Computed values

- TiWMoNi [F4̄3m]: PBE mean atomic volume 14.8 A^3/atom
- PdNi [R3̄m]: PBE mean atomic volume 13.4 A^3/atom
- Sn2Pb6Se5Te2S [Pm]: PBEsol mean atomic volume 29.1 A^3/atom
- MnFePdPt₅ [Amm2]: PBE mean atomic volume 15.0 A^3/atom
- ordered Ga₀.₄In₀.₆As [R3m]: PET-OMat-S+D3(BJ) (machine-learned potential) mean atomic volume 26.3 A^3/atom
- ordered AlSb₀.₂₅As₀.₇₅ [P4̄3m]: PBE mean atomic volume 25.1 A^3/atom
- Hg2TeO4 [P2/c]: rev-vdW-DF2 mean atomic volume 19.2 A^3/atom
- Al₃BSb₄ [P4̄3m]: PBEsol mean atomic volume 26.2 A^3/atom
- HfSi2N4 [I-42d]: PET-OMat-S (machine-learned potential) mean atomic volume 10.6 A^3/atom
- Cs₂PdHgI₅Cl [Fmm2]: PBE mean atomic volume 42.9 A^3/atom
- low cristobalite (silica): LAK mean atomic volume 14.0 A^3/atom [measured: volume 14.27 Å³/atom (296 K, diffraction)]
- InAl2Sb3 [P3m1]: PBE mean atomic volume 31.9 A^3/atom
- ferroelectric lithium niobate: MACE-MPA-0+D3(BJ) (machine-learned potential) mean atomic volume 10.8 A^3/atom [measured: volume 10.62 Å³/atom (300 K, diffraction)]
- TaSiC₂ [R3m]: MACE-MPA-0 (machine-learned potential) mean atomic volume 12.4 A^3/atom
- ordered GaSb₀.₂₅P₀.₇₅ [P4̄3m]: MACE-MPA-0 (machine-learned potential) mean atomic volume 22.9 A^3/atom
- Cu₂CdSnTe₄ [Fmm2]: r2SCAN+rVV10 mean atomic volume 29.7 A^3/atom
- minium (red lead): MACE-MPA-0 (machine-learned potential) mean atomic volume 19.7 A^3/atom [measured: volume 18.20 Å³/atom (293 K, diffraction)]
- Ir₂SbAsS₂ [P2₁]: PET-OMAD-S+D3(BJ) (machine-learned potential) mean atomic volume 16.7 A^3/atom
- Au₆Cu [R3̄m]: PBE mean atomic volume 17.2 A^3/atom
- wulfenite (lead molybdate): PET-OMAD-S (machine-learned potential) mean atomic volume 14.7 A^3/atom [measured: volume 14.88 Å³/atom (diffraction)]
- CdHgZn₂S₄ [Pm]: LDA mean atomic volume 21.5 A^3/atom
- CdZnGe₂O₆ [R3]: MACE-MPA-0 (machine-learned potential) mean atomic volume 11.7 A^3/atom
- InGa₃Al₂As₂N₄ [Cm]: WC mean atomic volume 15.1 A^3/atom
- FeNiSi₂ [Pmn2₁]: MACE-MPA-0 (machine-learned potential) mean atomic volume 11.8 A^3/atom